According to DFT-PBEsol, the indium gallium aluminum phosphide InGa<sub>4</sub>AlP<sub>6</sub> (R3) has a unit cell dimension a of 6.734 angstrom, a c-axis lattice parameter of 19.22 angstrom, a ρ of 4.003 g/cm^3, a nearest-neighbor distance averaged over all atoms of 2.370 angstrom, a minimum distance from Ga to its nearest neighbors of 2.340 angstrom and a maximum first-shell Ga–neighbour separation r<sub>max</sub> of 2.389 angstrom.
At the rev-vdW-DF2 level, Ge<sub>3</sub>Bi<sub>2</sub>Te<sub>6</sub> (R3m) ((0001) plane strained biaxially by +0.8%) shows a unit cell dimension a of 4.312 angstrom, a c-axis lattice parameter of 63.38 angstrom, a ρ of 6.841 g/cm^3, a nearest-neighbor distance averaged over all atoms of 2.970 angstrom, a minimum distance from Te to its nearest neighbors of 2.850 angstrom and a maximum first-shell Te–neighbour separation r<sub>max</sub> of 3.282 angstrom. As measured, unstrained Ge3Bi2Te6 (R3m) has a density of 7.15 g/cm³ (directly measured density). As measured, unstrained Ge3Bi2Te6 (R3m) has a = 4.21, c = 61 Å (diffraction).
According to r2SCAN+D3(BJ), B<sub>6</sub>N<sub>5</sub>P (Amm2) has a unit cell dimension a of 6.735 angstrom, a b-axis lattice constant of 2.603 angstrom, a c-axis lattice parameter of 13.75 angstrom, a ρ of 2.286 g/cm^3 and a nearest-neighbor distance averaged over all atoms of 1.480 angstrom.
At the PBE+U level, Mn<sub>2</sub>GeO<sub>5</sub> (Cmc2<sub>1</sub>) shows a unit cell dimension a of 14.31 angstrom, a b-axis lattice constant of 4.842 angstrom and a c-axis lattice parameter of 5.045 angstrom.
According to DFT-PBEsol, thortveitite-type In<sub>2</sub>Ge<sub>2</sub>O<sub>7</sub> (C2/m) ((001) plane strained biaxially by +1.5%) has a unit cell dimension a of 6.758 angstrom, a b-axis lattice constant of 9.002 angstrom, a c-axis lattice parameter of 4.895 angstrom, a ρ of 5.570 g/cm^3, a nearest-neighbor distance averaged over all atoms of 1.827 angstrom and a minimum distance from Ge to its nearest neighbors of 1.737 angstrom. As measured, In2Ge2O7 (C2/m) has a = 6.647, b = 8.773, c = 4.918 Å (300 K, X-ray diffraction, on the paper's own axes).
At the DFT-PBEsol level, TaTeF<sub>2</sub> (P4/mmm) shows a unit cell dimension a of 4.049 angstrom, a c-axis lattice parameter of 5.340 angstrom, a ρ of 6.574 g/cm^3 and a nearest-neighbor distance averaged over all atoms of 2.186 angstrom.
According to r2SCAN+D3(BJ), the molybdenum rhenium sulfide MoReS<sub>4</sub> (C2/m) (+2% uniaxial deformation along [001]) has a unit cell dimension a of 25.06 angstrom, a b-axis lattice constant of 3.130 angstrom, a c-axis lattice parameter of 5.619 angstrom, a ρ of 6.340 g/cm^3, a nearest-neighbor distance averaged over all atoms of 2.385 angstrom and a minimum distance from S to its nearest neighbors of 2.371 angstrom.
According to DFT-PBE, the Co-Pd-Ni compound Co<sub>3</sub>Pd<sub>5</sub>Ni<sub>2</sub> (P3m1) (+1.5% uniaxial deformation along [11-20]) has a unit cell dimension a of 2.684 angstrom, a c-axis lattice parameter of 21.29 angstrom, a ρ of 10.22 g/cm^3, a nearest-neighbor distance averaged over all atoms of 2.554 angstrom, a minimum distance from Pd to its nearest neighbors of 2.600 angstrom and a maximum first-shell Pd–neighbour separation r<sub>max</sub> of 2.858 angstrom.
At the DFT-PBE level, the rubidium dysprosium cobalt telluride RbDyCoTe<sub>3</sub> (Cmcm) shows a unit cell dimension a of 4.310 angstrom, a b-axis lattice constant of 16.68 angstrom and a c-axis lattice parameter of 11.55 angstrom.
At the DFT-PBEsol level, Sr3Al2Sn2 (Immm) shows a unit cell dimension a of 4.461 angstrom, a b-axis lattice constant of 4.887 angstrom, a c-axis lattice parameter of 19.82 angstrom, a ρ of 4.260 g/cm^3, a nearest-neighbor distance averaged over all atoms of 2.973 angstrom and a minimum distance from Sn to its nearest neighbors of 2.711 angstrom. Experimentally, it has a = 4.465, b = 4.944, c = 19.795 Å (diffraction, on the paper's own axes).
At the DFT-PBE level, the scandium aluminum nitride Sc<sub>2</sub>AlN<sub>3</sub> (I4/mmm) (+1% uniaxial deformation along [110]) shows a unit cell dimension a of 3.138 angstrom, a c-axis lattice parameter of 13.03 angstrom, a ρ of 4.113 g/cm^3, a nearest-neighbor distance averaged over all atoms of 2.097 angstrom, a minimum distance from N to its nearest neighbors of 2.076 angstrom and a maximum first-shell N–neighbour separation r<sub>max</sub> of 2.322 angstrom.
At the DFT-PBE level, Y2FeAlO6 (Fm-3m) (at 10 GPa) shows a unit cell dimension a of 7.338 angstrom, a ρ of 5.995 g/cm^3, a nearest-neighbor distance averaged over all atoms of 1.979 angstrom, a minimum distance from O to its nearest neighbors of 1.823 angstrom, a maximum first-shell O–neighbour separation r<sub>max</sub> of 1.846 angstrom and a relative change in volume ΔV/V<sub>0</sub> of -4.362 %.
According to DFT-PBE, the lead hafnium zirconium oxide Pb<sub>2</sub>HfZrO<sub>6</sub> (P4/mmm) (8 GPa) has a unit cell dimension a of 4.108 angstrom, a c-axis lattice parameter of 8.217 angstrom, a ρ of 9.344 g/cm^3, a nearest-neighbor distance averaged over all atoms of 2.219 angstrom, a minimum distance from O to its nearest neighbors of 2.042 angstrom and a maximum first-shell O–neighbour separation r<sub>max</sub> of 2.067 angstrom.
At the DFT-PBEsol level, Cr2WHfN4 (P3m1) (-1% biaxial strain in the (0001) plane) (remark: doubtful) shows a unit cell dimension a of 2.783 angstrom, a c-axis lattice parameter of 21.96 angstrom, a ρ of 11.78 g/cm^3, a nearest-neighbor distance averaged over all atoms of 2.073 angstrom, a minimum distance from Cr to its nearest neighbors of 2.003 angstrom and a maximum first-shell Cr–neighbour separation r<sub>max</sub> of 2.101 angstrom.
According to DFT-PBE, Cd2ZnTe3 (I-4m2) has a unit cell dimension a of 4.557 angstrom, a c-axis lattice parameter of 19.41 angstrom, a ρ of 5.543 g/cm^3, a nearest-neighbor distance averaged over all atoms of 2.772 angstrom, a minimum distance from Zn to its nearest neighbors of 2.704 angstrom and a maximum first-shell Zn–neighbour separation r<sub>max</sub> of 2.704 angstrom.
At the DFT-PBE level, the cobalt nickel silicide CoNi<sub>2</sub>Si<sub>6</sub> (I4/mmm) shows a unit cell dimension a of 3.824 angstrom, a c-axis lattice parameter of 16.14 angstrom, a ρ of 4.853 g/cm^3, a nearest-neighbor distance averaged over all atoms of 2.324 angstrom, a minimum distance from Ni to its nearest neighbors of 2.329 angstrom and a maximum first-shell Ni–neighbour separation r<sub>max</sub> of 2.364 angstrom.
At the DFT-PBEsol level, spinel Ge<sub>3</sub>N<sub>4</sub> shows a unit cell dimension a of 8.231 angstrom, a ρ of 6.524 g/cm^3, a nearest-neighbor distance averaged over all atoms of 1.925 angstrom, a minimum distance from N to its nearest neighbors of 1.898 angstrom and a maximum first-shell N–neighbour separation r<sub>max</sub> of 1.993 angstrom. Experimentally, it has a = 8.213 Å (powder, X-ray diffraction) and a density of 6.57 g/cm³ (γ, spinel).
According to DFT-PBE, TiSiO<sub>4</sub> (Cmmm) ((010) plane strained biaxially by -1.6%) has a unit cell dimension a of 6.195 angstrom, a b-axis lattice constant of 6.380 angstrom, a c-axis lattice parameter of 2.760 angstrom, a ρ of 4.260 g/cm^3, a nearest-neighbor distance averaged over all atoms of 1.814 angstrom and a minimum distance from O to its nearest neighbors of 1.790 angstrom.
At the DFT (LDA) level, ordered InP<sub>0.5</sub>Sb<sub>0.5</sub> (P3m1) (1 GPa) shows a unit cell dimension a of 4.293 angstrom, a c-axis lattice parameter of 7.109 angstrom, a ρ of 5.596 g/cm^3, a nearest-neighbor distance averaged over all atoms of 2.581 angstrom, a minimum distance from P to its nearest neighbors of 2.515 angstrom and a maximum first-shell P–neighbour separation r<sub>max</sub> of 2.583 angstrom.
At the DFT-PBEsol level, Pb2HfNbO6 (P4/mmm, #123) ((110) in-plane biaxial strain of +2.4%) shows a unit cell dimension a of 4.073 angstrom, a c-axis lattice parameter of 8.353 angstrom, a ρ of 9.379 g/cm^3, a nearest-neighbor distance averaged over all atoms of 2.195 angstrom, a minimum distance from Nb to its nearest neighbors of 2.036 angstrom and a maximum first-shell Nb–neighbour separation r<sub>max</sub> of 2.054 angstrom.
According to DFT-PBE, ordered Al<sub>0.5</sub>Ga<sub>1.5</sub>O<sub>3</sub> (R3) ((0001) plane strained biaxially by +3%) has a unit cell dimension a of 5.151 angstrom, a c-axis lattice parameter of 13.26 angstrom, a ρ of 5.431 g/cm^3, a nearest-neighbor distance averaged over all atoms of 1.962 angstrom, a minimum distance from O to its nearest neighbors of 1.933 angstrom and a maximum first-shell O–neighbour separation r<sub>max</sub> of 2.154 angstrom.
At the DFT-PBE level, the Er-Ni-Al compound Er<sub>6</sub>Ni<sub>7</sub>Al<sub>16</sub> (Fm-3m) shows a unit cell dimension a of 12.37 angstrom.
At the DFT-PBEsol level, HfZr3O8 (Pmm2) (-1.6% uniaxial strain along [010]) shows a unit cell dimension a of 3.613 angstrom, a b-axis lattice constant of 7.041 angstrom, a c-axis lattice parameter of 5.173 angstrom, a ρ of 7.321 g/cm^3, a nearest-neighbor distance averaged over all atoms of 2.064 angstrom and a minimum distance from O to its nearest neighbors of 2.049 angstrom.
According to DFT-r2SCAN, the Ta-W-Ru-Co compound TaWRu<sub>3</sub>Co<sub>3</sub> (P4mm) ((001) plane strained biaxially by -0.75%) has a unit cell dimension a of 3.714 angstrom, a c-axis lattice parameter of 7.487 angstrom, a ρ of 13.59 g/cm^3, a nearest-neighbor distance averaged over all atoms of 2.582 angstrom, a minimum distance from W to its nearest neighbors of 2.601 angstrom and a maximum first-shell W–neighbour separation r<sub>max</sub> of 2.691 angstrom.